Calculated properties

r2SCAN+U run on Gd2Ni2O5 (P4/mmm) finished: shear modulus μ = 58 GPa, Young's modulus of elasticity = 153 GPa
r²SCAN run on Y2RhSb (Pnma), (101) surface finished: vacuum work function = 3.67 eV
HSE06 fit to orders, Monte Carlo run on F1 Fe1 O3 Sr2 (No. 129) (remark: classical, and 431 K with the quantum factor) finished: antiferromagnetic ordering temperature T_N by HSE06 total-energy mapping = 308 K; vs measured: F1 Fe1 O3 Sr2 (K2NiF4 type): Néel temperature 358 K
AFQMC on cohesion (against r2SCAN) run on stannite Ag2ZnSnS4 finished: auxiliary-field quantum Monte Carlo correction to the cohesive energy = 0.05 eV per atom
r2SCAN+rVV10 run on gamma-In2Se3 (10-11) finished: surface energy = 0.47 J/m2
r²SCAN run on Ag2 O4 Ru1 Zn1 (No. 51) finished: computed VBM–CBM gap = 0.55 eV
r2SCAN+U run on NiFeHfO5 (Cmc21) finished: net magnetic moment μ = 0.00 μ_B/atom
r²SCAN run on In3 Ni2 Sc4 Si1 (No. 10) (remark: the magnetic order is undecided) finished: max. atomic moment = 0.28 Bohr magnetons, saturation magnetisation μ_0M_s = 0.01 T, magnitude of the spin polarisation of the Fermi-level density of states = 2 %, ferromagnetic stabilization energy relative to the lowest competing magnetic order = 0.0 meV per magnetic atom
r²SCAN run on Cu1 W1 (No. 2) finished: D_calc = 14.79 g cm⁻³, decomposition energy (negative if stable) = 65 meV per atom, E_coh = 5.87 eV per atom, total density of states (TDOS) at EF = 0.35 per eV per atom
r2SCAN+rVV10 run on As1 Sb1 Zr1 (No. 129) finished: D_calc = 7.46 g cm⁻³, decomposition energy (negative if stable) = 87 meV per atom, E_coh = 4.76 eV per atom, total density of states (TDOS) at EF = 0.42 per eV per atom
r2SCAN+U run on O5 Ti3 (No. 9) finished: max. atomic moment = 0.68 Bohr magnetons, saturation magnetisation μ_0M_s = 0.00 T, ferromagnetic stabilization energy relative to the lowest competing magnetic order = -5 meV per magnetic atom
r2SCAN+DMFT at 600 K with a fixed double counting run on Co5Ge (C2/m) finished: magnetic-ion PDOS normalized to the total DOS at the poorer DMFT gap edge (0 when the gap is absent or determined by a wide band) = 0.00 %
r²SCAN run on Ac1 Mn1 N2 (No. 59) finished: net magnetic moment μ = 0.00 μ_B/atom
r²SCAN run on Fe1 Os1 Y1 (No. 62) finished: magnetic polarization (J = μ_0M) from r2SCAN = 0.00 T
r2SCAN+rVV10 run on AgZn2InSe4 (Pmn21) finished: E_form = -0.65 eV per atom
r²SCAN run on Al2 Co1 (No. 225) finished: average volume per atom = 14.7 Å³/atom
r2SCAN+U run on Ca3 Co2 O5 (No. 38) finished: net magnetic moment μ = 0.00 μ_B/atom
r2SCAN+rVV10 run on Co2GeTe5 (P2/m) finished: E_form = -0.06 eV per atom
r2SCAN+rVV10 run on kawazulite (Bi2Te2Se) finished: E_form = -0.34 eV per atom; vs measured: formation enthalpy -0.211 eV per atom (at 298 K, by electromotive force measurements)
HSE06 run on Ir2 Si3 Te3 (No. 148) finished: computed VBM–CBM gap = 1.47 eV
r2SCAN+rVV10 run on Bi2IrVTe6 (P3) finished: computed VBM–CBM gap = 0.00 eV
r2SCANh run on Be4 Ga2 Ge3 N10 Si1 (No. 4) finished: computed VBM–CBM gap = 4.85 eV
r2SCAN+rVV10 run on O5 Sn1 W1 (No. 4) finished: net magnetic moment μ = 0.00 μ_B/atom
r2SCAN+U run on Cu1 Mg1 O6 Sn1 V1 (No. 2) finished: net magnetic moment μ = 0.00 μ_B/atom
r²SCAN run on PbGe2O6 (Pbcn) finished: net magnetic moment μ = 0.00 μ_B/atom
r2SCAN+rVV10 run on Al2 F8 O2 (No. 80) finished: E_form = -2.57 eV per atom
r²SCAN run on As1 Cr1 Hf1 (No. 62) finished: D_calc = 10.36 g cm⁻³, E_coh = 4.93 eV per atom, total density of states (TDOS) at EF = 0.258 per eV per atom
r2SCAN+rVV10 run on O4 Pb5 (No. 85) finished: E_form = -0.99 eV per atom
r²SCAN run on Li3Hf2Cu3 (P4/mmm) finished: bulk modulus B0 = 33 GPa
r2SCAN+rVV10 run on Bi1 Mo1 S3 (No. 186) finished: D_calc = 6.32 g cm⁻³, decomposition energy (negative if stable) = 282 meV per atom, E_coh = 4.02 eV per atom, total density of states (TDOS) at EF = 0.31 per eV per atom
r2SCAN+rVV10 run on Al1 Sb3 Zn3 (No. 137) finished: E_form = -0.04 eV per atom
r2SCAN+U run on CuMoO4 (C2/c) finished: largest altermagnetic band splitting = 0.21 eV, average AM spin splitting = 0.040 eV, stabilization energy of the best altermagnetic state over the best non-altermagnetic state = 0.4 meV per magnetic atom